Simulation summary

Compound; Space group; Case; measured; Functional; V/N [Å³/atom]
NbRu₂Al; No. 123; -0.5% biaxial strain in the (100) plane; unstrained NbRu2Al (Fm-3m): volume 14.43 Å³/atom (diffraction); r2SCAN; 14
Au₄Ga₃Bi₃; No. 156; -; -; PBEsol; 23